{"compound": "monoclinic InSc3O6", "space_group": "Pm", "method": "rev-vdW-DF2", "V/N [Å3/atom]": 12.7}
{"compound": "tetragonal WTeO6", "space_group": "P4/mmm", "method": "SevenNet-0 (machine-learned potential)", "K0 [GPa]": 178}
{"compound": "orthorhombic Na2CrSiO5", "space_group": "Pmmn", "method": "PBE+U", "V/N [Å3/atom]": 12.1}
{"compound": "trigonal InGa5As6", "space_group": "P3m1", "method": "GFN1-xTB (tight binding)", "remark": "without LO-TO splitting", "highest phonon wavenumber at q = 0 (without LO–TO splitting) [1/cm]": 255}
{"compound": "trigonal La3C2I", "space_group": "P-3m1", "method": "PET-OMAD-S (machine-learned potential)", "ΔHf [eV/atom]": -0.41}
{"compound": "TaSi3C2Ge2", "space_group": "P3m1", "method": "rVV10", "density [g/cm³]": 5.755, "nearest-neighbor distance averaged over all atoms [Å]": 2.159, "length of lattice vector a [Å]": 3.042, "lattice parameter c [Å]": 15.64, "mean distance between the Ta site and its first-shell neighbors [Å]": 2.124}
{"compound": "tetragonal Ba2TiRuO6", "space_group": "P4/mmm", "system": "-0.5% biaxial strain parallel to (001)", "method": "TPSS", "near-Fermi-level density of states (DOS, window half-width ≈ 0.2 eV) [states/eV per atom]": 0.318, "spin polarisation near the Fermi level [%]": 21.81}
{"compound": "dhcp aluminium", "space_group": "P6_3/mmc", "method": "PBEsol", "remark": "without LO-TO splitting", "highest phonon wavenumber at q = 0 (without LO–TO splitting) [1/cm]": 317}
{"compound": "tetragonal Ca2ZrSnO6", "space_group": "P4/mmm", "system": "pressure: 5 GPa", "method": "PBE", "length of lattice vector a [Å]": 4.062, "lattice parameter c [Å]": 8.060, "density [g/cm³]": 4.821, "nearest-neighbor distance averaged over all atoms [Å]": 2.180, "distance from tin to the closest atom in its first coordination shell [Å]": 1.992, "longest Sn–neighbour distance in the first coordination sphere [Å]": 2.031}
{"compound": "monoclinic PbSnSSe", "space_group": "Pm", "system": "(001) in-plane biaxial strain of -3%, no out-of-plane cell relaxation", "method": "rev-vdW-DF2", "nearest-neighbor distance averaged over all atoms [Å]": 2.721, "distance from lead to the closest atom in its first coordination shell [Å]": 2.823, "longest Pb–neighbour distance in the first coordination sphere [Å]": 3.529}
{"compound": "IrCoSi2", "space_group": "P4/mmm", "method": "PBE", "near-Fermi-level density of states (DOS, window half-width ≈ 0.2 eV) [states/eV per atom]": 0.776, "Fermi-surface average of vF [10⁵ m/s]": 3.100, "arithmetic mean of the Voigt and Reuss shear moduli [GPa]": 48.49, "Hill-averaged Young's modulus [GPa]": 136.0, "elastic constant C11 [GPa]": 255.1, "elastic constant C12 [GPa]": 223.2}
{"compound": "Ba3Ti2SnO9", "space_group": "P4/mmm", "system": "at 8 GPa", "method": "optB88-vdW", "remark": "doubtful", "harmonic mean of the directional hole effective masses [m_0]": 1.182}
{"compound": "Nb4CN3", "space_group": "Pmmm", "method": "PBEsol", "length of lattice vector a [Å]": 3.103, "lattice parameter b [Å]": 4.388, "lattice parameter c [Å]": 6.245, "density [g/cm³]": 8.314, "nearest-neighbor distance averaged over all atoms [Å]": 2.186}
{"compound": "tetragonal NaBaZrBiO6", "space_group": "P4/nmm", "system": "ε_[110] = -0.5%, uniaxial", "method": "PBE", "remark": "doubtful", "harmonic mean of the directional hole effective masses [m_0]": 1.469}
{"compound": "face-centered cubic palladium", "method": "LDA", "V/N [Å3/atom]": 14.2, "experiment": "volume 14.75 Å³/atom (diffraction)"}
{"compound": "hexagonal-diamond Ge", "space_group": "P63/mmc", "system": "at 1.5 GPa", "method": "PBEsol", "length of lattice vector a [Å]": 3.969, "lattice parameter c [Å]": 6.533, "density [g/cm³]": 5.412, "nearest-neighbor distance averaged over all atoms [Å]": 2.434, "distance from germanium to the closest atom in its first coordination shell [Å]": 2.434, "longest Ge–neighbour distance in the first coordination sphere [Å]": 2.446, "experiment": "Ge (P63/mmc): a = 3.986, c = 6.577 Å (nanostructure, synchrotron X-ray diffraction); Ge (α, Fd-3m) at ambient pressure: density 5.32 g/cm³"}